Crystal; Space group; Case; Functional; Remark; Result; lab value
SnHgSe2; R3m; sheet, 1 layer; r²SCAN+D3(BJ); -; calculated minimum vertical band gap 0.532 eV; -
Cs2SiH6; Fm-3m; -; HSE06; -; "calculated minimum vertical band gap 3.771 eV; harmonic mean of the directional hole effective masses 1.961 mₑ"; -
ordered Sn₀.₈Ge₀.₂Te; R3̄m; (112̄0) facet, 8.8 Å thin film; mBEEF; doubtful; calculated minimum vertical band gap 0.672 eV; -
In₂AlBSb₄; Cm; (010) facet, 8.6 Å thin film; r²SCAN; -; calculated minimum vertical band gap 0.843 eV; -
Tl5BiTe4; -; (110) film, about 9 Å thick (on the ordered crystal's own axes), with Rb for the outermost Tl; HSE12s; -; calculated minimum vertical band gap 1.388 eV; -
Rb₂PdH₄; I4/mmm; (100) facet, 15.0 Å thin film; r²SCAN+rVV10; -; calculated minimum vertical band gap 2.837 eV; -
ZnSi₂O₅; Cmcm; (001) facet, 9.7 Å thin film; HSE06; -; calculated minimum vertical band gap 5.006 eV; -
InGaNAs; P3m1; (112̄0) facet, 3.8 Å thin film; PBEsol; -; calculated minimum vertical band gap 1.828 eV; -
FrAuI₂Cl; I4/mmm; -; r²SCAN+D4; -; calculated minimum vertical band gap 1.010 eV; -
In₂Po₅; C2/m; -; HSE06+D3; -; calculated minimum vertical band gap 0.972 eV; -
MgHgS2; Pmc21; (010) surface, 21.0 Å film; HSEsol; -; calculated minimum vertical band gap 2.240 eV; -
InB₂P₂As; P3m1; (112̄0) facet, 5.2 Å thin film; SCAN+rVV10; doubtful: the gap is so narrow that the bands may be crossed or inverted; calculated minimum vertical band gap 0.330 eV; -
K2Pd3Se4; Fmmm; (110) surface, 5.5 Å film; HISS; -; calculated minimum vertical band gap 0.472 eV; -
ordered BeHg₀.₅Zn₀.₅Te₂; P3m1; -; HISS; -; "calculated minimum vertical band gap 1.843 eV; harmonic mean of the directional hole effective masses 0.315 mₑ"; -
AlNbO₄; P2₁2₁2; (010) facet, 9.9 Å thin film; PBEsol; -; calculated minimum vertical band gap 2.358 eV; -
ordered Sr₀.₅Ca₁.₅Ge; Pmc2₁; -; r²SCAN; -; calculated minimum vertical band gap 0.694 eV; -
Y2Se2Te; Immm; -; HSE06; -; calculated minimum vertical band gap 2.613 eV; -
ordered In₀.₆Ga₀.₄As₀.₂Sb₀.₈; Imm2; -; HISS; -; "calculated minimum vertical band gap 0.507 eV; harmonic mean of the directional hole effective masses 0.079 mₑ"; -
AgInZrTe₃; P2₁/m; (010) facet, 8.2 Å thin film; PBEsol; -; calculated minimum vertical band gap 0.765 eV; -
Nb₂Te₃; C2/m; (010) facet, 5.5 Å thin film; r²SCAN; doubtful: the gap is so narrow that the bands may be crossed or inverted; calculated minimum vertical band gap 0.062 eV; -
ordered Mg₀.₂₅Cd₀.₂₅Hg₀.₅Te; R3m; (112̄0) facet, 9.2 Å thin film; PBEsol; -; calculated minimum vertical band gap 1.124 eV; -
Li2YO6I; R-3; (11-20) surface, 10.3 Å film; HSE06; -; calculated minimum vertical band gap 3.169 eV; -
BiSBr; P21/m; sheet, 1 layer; rVV10; -; calculated minimum vertical band gap 2.107 eV; BiSBr (Pnma): smallest direct gap 1.97 eV (nanostructure, diffuse reflectance)
BeCdZnTe₃; P3m1; -; HSE12; -; calculated minimum vertical band gap 2.397 eV; -
Y2Ge3N4O3; P-421m; -; GW (G0W0@r²SCAN); -; calculated minimum vertical band gap 4.130 eV; -
ordered In₀.₅Ga₀.₅S₀.₅Te₀.₅; P3̄m1; 2D form, 1-layer; HSE06+D3; -; calculated minimum vertical band gap 0.805 eV; -
SrMg₂As₂; P3̄m1; -; HSE06; -; calculated minimum vertical band gap 2.317 eV; -
KYbS₂; -; slab cut parallel to the (112̄0) plane, around 8 angstroms thick, outermost potassium swapped out for cesium; HSE06; 4f levels left out; calculated minimum vertical band gap 3.340 eV; -
CaTlBr₃; P2₁/m; 2D form, 1-layer; HISS+SOC; -; "calculated minimum vertical band gap 4.792 eV; harmonic mean of the directional hole effective masses 4.564 mₑ"; -
SrCuSeF; P4/nmm; (100) facet, 8.0 Å thin film; r²SCAN; -; calculated minimum vertical band gap 1.618 eV; SrCuSeF (P4/nmm): optical gap 2.8 eV (at an unstated temperature, by optical transmission, on a film)
ordered W₀.₅Mo₀.₅S₂; Cm; 2D form, 2-layer slab; LDA; -; calculated minimum vertical band gap 1.648 eV; bulk W0.5Mo0.5S2 (alloy, P63/mmc): smallest direct gap 1.85 eV (photoluminescence)
LaCN₂F; -; slab cut parallel to the (110) plane, around 13 Å in thickness, indices relative to the ordered structure's axes; HSE06; -; calculated minimum vertical band gap 4.437 eV; -